Computed values

Ti2TaAl3 (Pmmm) | DFT (LDA) | density of states within about 0.2 eV of the Fermi energy 0.645 states/eV per atom
MoRh2Zn (I4/mmm, tetragonal), in the TaRh2Zn lattice | DFT-r2SCAN | theoretical band gap 0.00 eV
InIrS (Pmn21, orthorhombic) | MACE-MPA-0 (machine-learned potential) (remark: doubtful: it relaxed to a cell whose proportions differ from the given one's by over 8%) | lowest zone-centre optic mode frequency (negative when imaginary) 66.08 cm-1
O7Sb2Zn2 (C2/m, monoclinic) | Hartree-Fock | elastic Debye temperature θD 367.3 K
BiNY2 (P4/nmm, tetragonal) | MACE-MPA-0 (machine-learned potential) | incompressibility 78 GPa
Al6WO12 (R-3) | DFT-r2SCAN | cell parameter a 8.604 angstrom | cell length c 8.044 angstrom | density ρ 5.194 g/cm^3 | nearest-neighbor distance averaged over all atoms 1.865 angstrom | minimum first-shell distance around O 1.843 angstrom | maximum first-shell bond length around oxygen 2.016 angstrom
BrF3Sn2 (Cmcm, orthorhombic) | PET-MAD-S 1.6 (machine-learned potential) | formation energy per atom -2.06 eV atom⁻¹
Al3PtTa2 (P3m1, trigonal) | r²SCAN-L | formation energy per atom -0.24 eV atom⁻¹
NZr2 (P-3m1, trigonal) | DFT-HSE06 | lowest zone-centre optic mode frequency (negative when imaginary) 158.7 cm-1
Ag3AuSe2 (R32, rhombohedral), -2% strain applied along the [11-20] axis | DFT-PBEsol | theoretical band gap 0.00 eV; vs measured: unstrained Ag3AuSe2 (I4132): band gap 0.9 eV (powder, diffuse reflectance)
GeMg6O8 (Fm-3m, cubic), -4.5% (001) biaxial strain | r²SCAN0 | theoretical band gap 7.69 eV
Au2InSb (R-3m, rhombohedral) | PET-OMat-S (machine-learned potential) (remark: doubtful: it relaxed to a cell whose proportions differ from the given one's by over 8%) | lowest zone-centre optic mode frequency (negative when imaginary) 72.16 cm-1
Ga3AlPAs3 (Pmm2) | DFT-PBEsol | formation energy per atom -0.37 eV atom⁻¹
CN2TaTi2 (Imm2, orthorhombic) | DFT-r2SCAN | density ρ 8.669 g/cm^3 | nearest-neighbor distance averaged over all atoms 2.129 angstrom | cell parameter a 3.064 angstrom | lattice parameter b 4.294 angstrom | cell length c 9.221 angstrom | average nearest-neighbor distance at the 6-coordinate Ta site 2.171 angstrom
AgSnF6 (P-1) | MACE-MPA-0 (machine-learned potential) (remark: without LO-TO splitting) | highest-frequency Γ mode without LO–TO splitting 556 cm-1
PdPtRb4Se4 (C2/m, monoclinic) | WC (remark: doubtful: it includes the strain energy of another functional's geometry) | formation energy per atom -0.89 eV atom⁻¹
Al2Ga2SeTe5 (Cm, monoclinic) | r²SCAN+D4 (remark: doubtful: it includes the strain energy of another functional's geometry) | formation energy per atom -0.48 eV atom⁻¹
anatase-type zirconium dioxide, -1.2% (110) biaxial strain | DFT-r2SCAN | strain perpendicular to the (110) plane 1.521 %
FH2K2Rb (I4/mmm, tetragonal) | DFT-PBEsol | theoretical band gap 3.61 eV
CHf3N3Ta (P4/mmm, tetragonal) | DFT-PBEsol | resistivity ρ at 300 K 15.0 μΩ-cm
O8SbScV2 (P2, monoclinic) | DFT-HSE06 (remark: without LO-TO splitting) | highest-frequency Γ mode without LO–TO splitting 971 cm-1
AuClRb2 (Cmcm, orthorhombic), +2.4% strain applied along the [010] axis | DFT-PBEsol | mean atomic volume 35.9 A^3/atom
CuHfZr2 (P4/mmm, tetragonal) | PET-OMat-S (machine-learned potential) (remark: without LO-TO splitting) | highest-frequency Γ mode without LO–TO splitting 176 cm-1
Ge3SiSn6 (R3m, rhombohedral) | DFT-HSE06 | mean atomic volume 29.6 A^3/atom
GaInNSb (Pm, monoclinic) | HISS | theoretical band gap 0.00 eV
O8PdSrV2 (P-3, trigonal) | TASK | mh* (harmonic average over directions) 3.488 m₀
Ba2Br3H3O3Sr (R3, rhombohedral), +2% strain applied along the [11-20] axis | DFT-r2SCAN | lowest zone-centre optic mode frequency (negative when imaginary) 43.18 cm-1 | direction-averaged optical dielectric constant 3.024 | static refractive index n(0) averaged over directions 1.739
B4Ba2CuIr2Rh (C222, orthorhombic) | DFT-PBEsol | mean atomic volume 16.8 A^3/atom
InN6ScW2 (Pm, monoclinic), -1% (100) biaxial strain | DFT-r2SCAN | mean atomic volume 14.0 A^3/atom
Cu2Li2SeTe (P-6m2, hexagonal) | HSEsol | theoretical band gap 0.85 eV
GeN4SnZn2 (I-4, tetragonal), +1% strain applied along the [001] axis | DFT-PBEsol | mean atomic volume 12.3 A^3/atom
Cd2MgSe4Zn (R3m, rhombohedral) | WC | me* 0.09 m₀